RbNaInCl₃ (space group P2₁/m, #11) by r2SCAN + SOC -> SOC-corrected r2SCAN band gap 3.62 eV
Rb₂Cu(H₂P₂O₇)₂·2H₂O (space group P1̄, #2) by r²SCAN -> compression modulus 19 GPa
Al2TiCl8 (space group P21/c) by r2SCAN+U+rVV10 -> modulus of the titanium nuclear quadrupole coupling e²Qq/h 34.3 MHz, highest nuclear quadrupole resonance frequency of titanium 7.19 MHz
Fr₂PdBr₅ (space group P4/mmm, #123) by r2SCAN+rVV10 -> CBM effective mass 0.13 m0
BiCuTeO6 (space group P42nm) by r2SCAN+U -> mean Bader basin volume V_Bader of Bi 14.8 Å³, mean Bader basin volume V_Bader of Cu 9.3 Å³, mean Bader basin volume V_Bader of Te 8.9 Å³, mean Bader basin volume V_Bader of O 13.0 Å³
Pb₃TcO₆ (space group Cmc2₁, #36) by r2SCAN+rVV10 -> c-axis electron effective mass 1.2 m0, electron effective mass m_e* along the a direction 5.7 m0, electron effective mass along the b axis 7.7 m0
CuSiF₆·4H₂O (space group P2₁/c, #14) by r2SCAN+rVV10 shifted to the HSE06 gap -> E_onset (direct absorption, α = 1/μm) 5.33 eV, theoretical optical absorption onset relative to E_g 0.16 eV, E_onset (direct absorption, α = 10/μm) 7.48 eV, absorption coefficient at 589 nm from direct transitions 0.00 per μm, theoretical maximum power conversion efficiency of a 0.5 μm thick solar cell from direct absorption 0.0 %
Ba₃Zn₂Si₂ (space group C2/m, #12) by r²SCAN -> λ_dip (reflectance) 420 nm, reflectance at the local minimum of the reflection spectrum 38 %
ordered Ba₀.₅Ca₀.₅Pt₂ (space group F4̄3m, #216) by r²SCAN -> real relative permittivity (n² − k²) at 633 nm -8.8, imaginary dielectric function ε_2(633 nm) 26
AcMn₃Ga₄O₁₂ (space group Im3̄, #204) by r2SCAN+U -> Mn-site V_zz 9.03 ×10²¹ V/m², electric field gradient asymmetry η at the manganese nucleus 0.20, modulus of the manganese nuclear quadrupole coupling e²Qq/h 72.0 MHz, highest nuclear quadrupole resonance frequency of manganese 21.4 MHz, Ga-site V_zz 0.44 ×10²¹ V/m², electric field gradient asymmetry η at the gallium nucleus 0.00
Nb₂FeRuAs₂ (space group Pm, #6) by r2SCAN + SOC -> spin-orbit-induced spin splitting in the valence band 0.00 meV, conduction-electron spin splitting 0.00 meV
Y₅ZrIr₆ (space group Cmmm, #65) by r²SCAN -> stiffness coefficient c11 206 GPa, stiffness coefficient c12 94.9 GPa, stiffness coefficient c13 136 GPa, stiffness coefficient c22 202 GPa, stiffness coefficient c23 135 GPa, stiffness coefficient c33 192 GPa
BaSc2As2O (space group P4/mmm) by r²SCAN -> barium 5d density of states at the Fermi energy per eV per barium atom 0.061, scandium 3d density of states at the Fermi energy per eV per scandium atom 0.21, arsenic 4s density of states at the Fermi energy per eV per arsenic atom 0.002, arsenic 4p density of states at the Fermi energy per eV per arsenic atom 0.17, oxygen 2p density of states at the Fermi energy per eV per oxygen atom 0.019
Mg4RhAu (space group C2/m) by r²SCAN (remark: metallic, and in good metals electrons carry most of the heat) -> Pugh's ratio B/G 1.86, longitudinal elastic wave velocity (v_l) 4.35 km/s, transverse speed of sound 2.44 km/s, average elastic wave velocity v_m 2.71 km/s, Debye characteristic temperature 309 K, κ_min 0.75 W m⁻¹ K⁻¹
NbMn₄Ru (space group F4̄3m, #216) by r²SCAN -> 400–700 nm absorption cross section per volume of a sphere in water in the small-particle limit 8.9 μm²/μm³, 700–1350 nm absorption cross section per volume of a sphere in water in the small-particle limit 2.7 μm²/μm³
MnZrTaO₆ (space group P4₂nm, #102) by r2SCAN+U -> modulus of the zirconium nuclear quadrupole coupling e²Qq/h 33.1 MHz, highest nuclear quadrupole resonance frequency of zirconium 9.84 MHz, Ta-site V_zz -26.5 ×10²¹ V/m², electric field gradient asymmetry η at the tantalum nucleus 0.40, modulus of the tantalum nuclear quadrupole coupling e²Qq/h 2028 MHz, highest nuclear quadrupole resonance frequency of tantalum 428 MHz
ScHf₃ (space group P6₃/mmc, #194) by r²SCAN -> compression modulus 95 GPa
LaPr₂SmO₄Se₃ (space group Amm2, #38) by r²SCAN (remark: 4f levels left out) -> theoretical E_g (direct) 1.77 eV
Ba3CaFe2O9 (space group P63/mmc) by r2SCAN+U -> Pugh's ratio B/G 1.93, longitudinal elastic wave velocity (v_l) 5.75 km/s, transverse speed of sound 3.18 km/s, average elastic wave velocity v_m 3.55 km/s, Debye characteristic temperature 440 K, κ_min 1.2 W m⁻¹ K⁻¹
MnTiTeO₆ (space group P3̄1c, #163) by r2SCAN+U -> mean Bader basin volume V_Bader of Mn 10.5 Å³, mean Bader basin volume V_Bader of Ti 6.8 Å³, mean Bader basin volume V_Bader of Te 8.4 Å³, mean Bader basin volume V_Bader of O 13.2 Å³
TiNbNi14 (space group P4/mmm) by r²SCAN -> average Bader charge of Ti 1.47 e, average Bader charge of Nb 1.26 e, average Bader charge of Ni -0.20 e
Na₂Cr₂US₆ (space group C2/m, #12) by r²SCAN -> size of the spin moment per chromium atom with spin-orbit interaction included 2.83 μ_B, size of the spin moment per uranium atom with spin-orbit interaction included 1.74 μ_B, total spin magnetic moment with spin-orbit coupling 7.88 μB per formula unit
Sr3Zn2Ge4 (space group C2/m) by r²SCAN -> compression modulus 52 GPa
Cd(NH3)2Cl2 (space group C2/m) by r2SCAN+rVV10 shifted to the HSE06 gap -> real part of the refractive index at 589 nm with the electric field 17° off the a axis 1.68, refractive index along the b axis at 589 nm 1.72, n (λ = 589 nm, E at 17° to c) 1.74 [observed: Cd(NH3)2Cl2 (Cmm2): refractive index 1.705 (at 589 nm, greatest principal value, grain immersion in white light)]
Ba2Au2Al (space group C2/m) by r²SCAN -> stiffness coefficient c11 30.6 GPa, stiffness coefficient c12 29.3 GPa, stiffness coefficient c13 25.1 GPa, stiffness coefficient c22 63.6 GPa, stiffness coefficient c23 21.9 GPa, stiffness coefficient c33 51.3 GPa
Sr3ZnO (space group Pm-3m) by r2SCAN+rVV10 -> formation enthalpy -1.22 eV/atom
Rb₃Cl₂F (space group Immm, #71) by r2SCAN+rVV10 -> hole effective mass along [010] 1.9 m0, effective mass of holes in the a direction 3.0 m0, m_h* (∥ c) 11 m0
Ni₃Cu₄Ge₂ (space group P6̄2m, #189) by r²SCAN -> ρλ product along the least favorable axis 17.9 ×10⁻¹⁶ Ω m²
La₃Pt₂Au₃ (space group Cmcm, #63) by r²SCAN -> bare intraband plasma frequency ħω_p 2.87 eV, lowest principal unscreened plasma frequency 1.85 eV, lowest plasmon energy 11.70 eV, solar absorptance of an opaque sample 46 %, fraction of daylight transmitted by a 10-nm-thick film 35 %, width of the hyperbolic frequency range 0.00 eV
CdO (space group P4₂/mnm, #136) by r²SCAN -> stiffness coefficient c11 89.0 GPa, stiffness coefficient c12 82.4 GPa, stiffness coefficient c13 102 GPa, stiffness coefficient c33 164 GPa, stiffness coefficient c44 15.1 GPa, stiffness coefficient c66 27.0 GPa
Cr₂PaTiO₈ (space group I4̄m2, #119) by r2SCAN+U -> energy above the convex hull 267 meV per atom, calculated density 5.91 g/cc, DFT+SOC formation energy -2.738 eV/atom
Rh₄Pt₄Sn (space group I4/mmm, #139) by r²SCAN -> imaginary part of the interband dielectric function at 0.5 eV 152, imaginary part of the interband dielectric function at 0.75 eV 82, imaginary part of the interband dielectric function at 1 eV 50, imaginary part of the interband dielectric function at 1.25 eV 35, imaginary part of the interband dielectric function at 1.5 eV 29, imaginary part of the interband dielectric function at 2 eV 24